Computed values

| formula | space group | case | theory | remark | mean atomic volume [Å³ per atom] | expt. |
|---|---|---|---|---|---|---|
| cubic perovskite BaNbO3 | Pm-3m, no. 221 | - | LDA | - | 13.2 | volume = 13.18 Å³/atom (diffraction) |
| AuKPRb | P21/m, no. 11 | - | r2SCAN | - | 29.7 | - |
| GaLiSTe | I212121, no. 24 | - | PBEsol | - | 23.9 | - |
| AgNb5 | Cmmm, no. 65 | +3% [100] uniaxial strain | vdW-DF | - | 18.9 | - |
| CoCuW2 | Pmm2, no. 25 | - | PBEsol | - | 13.1 | - |
| Ga2Ru3Sr | P6/mmm, no. 191 | - | PBEsol | - | 17.3 | - |
| COZr2 | R-3m, no. 166 | - | PBEsol | - | 12.3 | - |
| PbFe2S4 | I4/m | - | SevenNet-l3i5 (machine-learned potential) | doubtful: it relaxed to a cell whose proportions differ from the given one's by over 8% | 20.6 | - |
| AuCdCsSe2 | Cmme, no. 67 | +1.5% isotropic strain within the (001) plane | r2SCAN | - | 31.9 | - |
| YAlO3 | R-3c | - | r2SCAN | - | 10.1 | YAlO3 (P63/mmc): volume = 12.34 Å³/atom (diffraction) |
| TiAgCu4 | F-43m | - | r2SCAN+SOC | - | 13.2 | - |
| barium disilicide | P6/mmm, no. 191 | -0.5% [11-20] uniaxial strain | r2SCAN | - | 25.0 | unstrained BaSi2 (P6/mmm): volume = 26.87 Å³/atom (diffraction) |
| IrRu7 | P-6m2, no. 187 | - | GFN1-xTB (tight binding) | - | 14.2 | - |
| strontium metaniobate | C2/m, no. 12 | - | PET-MAD-S 1.6 (machine-learned potential) | - | 14.7 | SrNb2O6 (P21/c): volume = 13.18 Å³/atom (diffraction) |
| HfAuSn | F-43m | - | vdW-DF3-opt1 | - | 22.3 | - |
| GeSi3 | P-4m2, no. 115 | - | GFN1-xTB (tight binding) | - | 22.6 | - |
| AgF6O2 | P-1, no. 2 | 1 GPa | r2SCAN+rVV10 | - | 12.0 | - |
| NbTa2W | F-43m, no. 216 | - | PET-OMAD-S (machine-learned potential) | - | 17.0 | - |
| OSr2Te | P4/nmm, no. 129 | - | r2SCAN+D4 | - | 27.0 | - |
| CaHN | Ama2, no. 40 | - | PET-OMat-S (machine-learned potential) | - | 11.2 | - |
| CdS3SeZn3 | R3m, no. 160 | - | SOGGA | - | 21.1 | - |
| AgCNS | R3m | +1.5% uniaxial strain along [1-100] | LDA | - | 20.5 | unstrained AgCNS (C2/c): volume = 17.71 Å³/atom (diffraction) |
| Mg3Zn3GeO8 | C2/m | - | PBEsol | - | 10.1 | - |
| Zn4Se3Te | Cm | - | LDA | - | 23.2 | - |
| CaHfP | P4/nmm | - | OFR2 | - | 21.2 | - |
| lithium azide | R-3m, no. 166 | - | mBEEF | - | 11.1 | - |
| F6NO2V | Cmmm, no. 65 | 2 GPa | r2SCAN+D3(BJ) | doubtful | 11.4 | - |
| Cs2I3K | P-3m1, no. 164 | - | r2SCAN | - | 53.9 | - |
| Pb2CaSbBr2Cl | P4/mmm | - | OFR2 | - | 33.0 | - |
| Cd2HgSe4Zn | Pmm2, no. 25 | - | PBEsol | - | 26.7 | - |
| calcium bromide | Fm-3m, no. 225 | - | r2SCAN | - | 30.2 | CaBr2 (Pnnm): volume = 32.74 Å³/atom (diffraction) |
| magnesium metasilicate | Pm-3m, no. 221 | - | MACE-MPA-0 (machine-learned potential) | - | 8.8 | MgSiO3 (Pbca): volume = 10.39 Å³/atom (diffraction) |